formula & space group & case & lab value & method & remark & result \\
\hline
Na$_2$BaSi$_4$ & Ima2, no. 46 & - & - & DFT-r2SCAN & - & ΔE$_f$ -0.24 eV atom⁻¹ \\
Sc$_{16}$Cu$_{32}$Ga$_{15}$Al & Im-3m, no. 229 & spin-unpolarized & - & DFT-r2SCAN & - & ΔE$_f$ -0.40 eV atom⁻¹ \\
Cu$_4$Al$_3$(14-50) surface & R-3, no. 148 & - & - & DFT-r2SCAN & on (14−50), nearest to Al & activation barrier E$_a$ for dissociative adsorption of N$_2$(g) calculated with the r2SCAN functional 1.52 eV; TS energy for N$_2$ bond scission calculated with the r2SCAN meta-GGA 1.452 eV \\
BaIr(0001) surface & R-3m, no. 166 & - & - & r2SCAN+rVV10 & - & work function Φ 2.59 eV \\
chalcopyrite MgSiAs$_2$ & I-42d, no. 122 & - & - & a fit to the RPA's screening (on r2SCAN's bands) & - & inverse screening length 1.17 Å⁻¹ \\
Mg8HgCd3S12 & P1 & - & - & r2SCANh & - & V/N 23.5 Å³ per atom \\
CaLaAlO$_4$ & P2$_1$2$_1$2$_1$, no. 19 & - & - & a fit to the RPA's screening (on r2SCAN's bands) & - & inverse screening length 1.37 Å⁻¹ \\
LiGd$_5$ & Pmma, no. 51 & - & - & DFT-r2SCAN & - & calculated density 6.94 g/cm³; energy relative to competing phases 79 meV/atom; E$_{coh}$ 3.54 eV atom⁻¹; density of states at the Fermi energy 0.99 per eV per atom \\
TiIrO$_4$(010) surface & Cmmm, no. 65 & - & - & DFT-r2SCAN & on (010), O next to Ti, H to O & r²SCAN co-adsorption energy of adjacent H$_2$O fragments -1.17 eV \\
Sc$_3$OsC$_4$ & Immm, no. 71 & - & - & r2SCAN+rVV10 & - & ΔE$_f$ -0.57 eV atom⁻¹ \\
Li3IrO4 & Cmmm & - & - & DFT-r2SCAN & - & magnetic moment 0.00 μB/atom \\
galena (PbS) & Fm-3m, no. 225 & (311) facet & - & DFT-r2SCAN & - & surface formation energy 0.32 J/m^2 \\
YInO3 & Pnma & - & YInO3 (P63cm): band gap 3.8 eV (powder, diffuse reflectance edge) & G0W0 from r2SCAN & - & calculated G₀W₀ quasiparticle band gap 4.80 eV \\
3R-MoS$_2$ & R3m, no. 160 & - & MoS2 (2H, P63/mmc): formation enthalpy -276.14 kJ/mol, or -0.95401 eV/atom (298 K) & HSE06+D3 & - & ΔE$_f$ -0.97 eV atom⁻¹ \\
Y3SbO7 & Cmcm & (011) surface & - & DFT-r2SCAN & - & electron affinity χ from a semilocal functional 2.58 eV; ionization energy (IE) calculated with a semilocal XC functional 6.42 eV \\
Y2AlSe & Cmcm & - & - & DFT-r2SCAN & - & shear elastic modulus 45 GPa; E-modulus 113 GPa \\